Calculated properties

SbTeU (space group No. 129), Bi atom occupying a Te lattice site (Bi_Te), 1 out of 8 | r²SCAN | DOS near EF (about ±0.4 eV) 0.969 states/eV per atom | spin polarization around the Fermi energy 75.16 % | total spin moment ms of the cell 20.42 μ_B | maximum site-projected spin moment 2.473 μ_B
HfTiMoCo (space group F-43m), Fe substituting for Co, 1 in 8 | r²SCAN (remark: doubtful: the cells may be in different spin or electronic states, so their differences needn't come from the stated change) | DOS near EF (about ±0.4 eV) 0.778 states/eV per atom
SrAg6Zn6 (space group C2/m), Al substituting for Zn (site 1 of 2), 1 in 12 | GGA-PBEsol | DOS near EF (about ±0.4 eV) 0.316 states/eV per atom
Al5CoSc (space group No. 123), Fe atom occupying a Co lattice site (Fe_Co), 1 out of 4 | GGA-PBEsol | DOS near EF (about ±0.4 eV) 0.361 states/eV per atom
HfTiNbSi6 (space group Cm) | HSE | DOS near EF (about ±0.4 eV) 0.417 states/eV per atom
AsPt (space group No. 164), Ni atom occupying a Pt lattice site (Ni_Pt), 1 out of 18 | TM | DOS near EF (about ±0.4 eV) 0.407 states/eV per atom
Ca4In3Mg (space group No. 166), Sn atom occupying a Mg lattice site (Sn_Mg), 1 out of 4 | HSE | DOS near EF (about ±0.4 eV) 0.399 states/eV per atom
Pd3Pt3Rh (space group No. 148) | r²SCAN | DOS near EF (about ±0.4 eV) 1.555 states/eV per atom
Ti5Si3 (space group P63/mcm), Sn substituting for Si, 1 in 12 | HISS | DOS near EF (about ±0.4 eV) 0.392 states/eV per atom
Mo4Ta3W2 (space group No. 164), Hf atom occupying a Ta lattice site (Hf_Ta) (14-fold site), 1 out of 12 | HSE | DOS near EF (about ±0.4 eV) 0.441 states/eV per atom
Al6PtSr (space group No. 123) | r2SCAN-L (remark: doubtful) | DOS near EF (about ±0.4 eV) 0.271 states/eV per atom
Fe5Al8 (space group I-43m), Co substituting for Al (11-fold site), 1 in 16 | r²SCAN | DOS near EF (about ±0.4 eV) 0.432 states/eV per atom | spin polarization around the Fermi energy -54.58 % | total spin moment ms of the cell 19.89 μ_B | maximum site-projected spin moment 2.599 μ_B
AlAu2CuTe4 (space group No. 121), Ag atom occupying a Cu lattice site (Ag_Cu), 1 out of 4 | GGA-PBEsol | DOS near EF (about ±0.4 eV) 0.490 states/eV per atom
InRh2U2 (space group No. 127), Pt atom occupying a Rh lattice site (Pt_Rh), 25% Pt doping | mBEEF | DOS near EF (about ±0.4 eV) 2.001 states/eV per atom | spin polarization around the Fermi energy 63.47 % | total spin moment ms of the cell 7.854 μ_B | maximum site-projected spin moment 2.037 μ_B
LaMg4Y (space group No. 216), Ag atom occupying a Mg lattice site (Ag_Mg), 1 out of 32 | HSE | DOS near EF (about ±0.4 eV) 0.787 states/eV per atom
CrGa6La2 (space group No. 225), neutral native Cr interstitial (Cr_i), cell size N_atoms = 36 | N12 (remark: not the ground state) | DOS near EF (about ±0.4 eV) 0.550 states/eV per atom | spin polarization around the Fermi energy 11.31 % | maximum site-projected spin moment 1.559 μ_B
awaruite (FeNi3), Mo atom occupying a Fe lattice site (Mo_Fe), 1 out of 8 | AM05 | DOS near EF (about ±0.4 eV) 0.936 states/eV per atom | spin polarization around the Fermi energy -49.97 % | total spin moment ms of the cell 33.93 μ_B | maximum site-projected spin moment 2.971 μ_B
CoRhSi2Sr (space group No. 119), neutral vacancy on the Co sublattice (V_Co), cell size N_atoms = 25 | r2SCAN+rVV10 | DOS near EF (about ±0.4 eV) 0.393 states/eV per atom
Ba4AuGa (space group P4/mmm), La substituting for Ba (next to 5 Ba and 4 Ga), 1 in 16 | HISS | DOS near EF (about ±0.4 eV) 0.826 states/eV per atom
Sn2Sr3Zn2 (space group No. 71), neutral native Sn interstitial (Sn_i), cell size N_atoms = 35 | HSEsol | DOS near EF (about ±0.4 eV) 0.349 states/eV per atom
WAl5 (space group P6322), Sb substituting for Al (site 1 of 3), 1 in 30 | HSE | DOS near EF (about ±0.4 eV) 0.191 states/eV per atom
Ge3RuSr (space group No. 107), Os atom occupying a Ru lattice site (Os_Ru), 1 out of 5 | HISS | DOS near EF (about ±0.4 eV) 0.431 states/eV per atom
Nb4Ta2Ti3 (space group No. 69) | optB88-vdW | DOS near EF (about ±0.4 eV) 1.603 states/eV per atom
WP2 (space group C2/m), S substituting for P (8-fold site), 1 in 24 | HSE | DOS near EF (about ±0.4 eV) 0.188 states/eV per atom
AlB2Mn2 (space group No. 127) | HSEsol | DOS near EF (about ±0.4 eV) 0.150 states/eV per atom | spin polarization around the Fermi energy 18.64 % | maximum site-projected spin moment 0.644 μ_B [lab value: AlB2Mn2 (Cmmm): ordered moment = 0.71 μB (for Mn, 1.6 K, neutron powder diffraction)]
VW3 (space group No. 225), neutral antisite W on the vanadium sublattice (W_V), cell size N_atoms = 32 | r²SCAN | DOS near EF (about ±0.4 eV) 0.409 states/eV per atom
AlFe2Si (space group No. 123), Mn atom occupying a Fe lattice site (Mn_Fe), 1 out of 16 | r2SCAN+rVV10 (remark: doubtful) | DOS near EF (about ±0.4 eV) 0.622 states/eV per atom | spin polarization around the Fermi energy -4.23 % | total spin moment ms of the cell 3.183 μ_B | maximum site-projected spin moment 2.724 μ_B
TiCu5 (space group F-43m), Mn substituting for Ti, 1 in 4 | GGA-PBEsol | DOS near EF (about ±0.4 eV) 0.584 states/eV per atom | spin polarization around the Fermi energy -0.49 % | maximum site-projected spin moment 3.749 μ_B
BPd6Y2 (space group No. 123), neutral vacancy on the Pd sublattice (V_Pd) (13-fold site), cell size N_atoms = 36 | GGA-PBEsol | DOS near EF (about ±0.4 eV) 0.353 states/eV per atom
La6YSe8 (space group I4/mmm) | GGA-PBEsol | DOS near EF (about ±0.4 eV) 0.492 states/eV per atom
Y4PtSe2S (space group P2/m) | DFT-LDA | DOS near EF (about ±0.4 eV) 0.572 states/eV per atom
B4FeW7 (space group No. 12), two dopants in close proximity | r2SCAN+rVV10 | DOS near EF (about ±0.4 eV) 0.454 states/eV per atom | spin polarization around the Fermi energy -12.21 % | total spin moment ms of the cell 4.805 μ_B | maximum site-projected spin moment 2.587 μ_B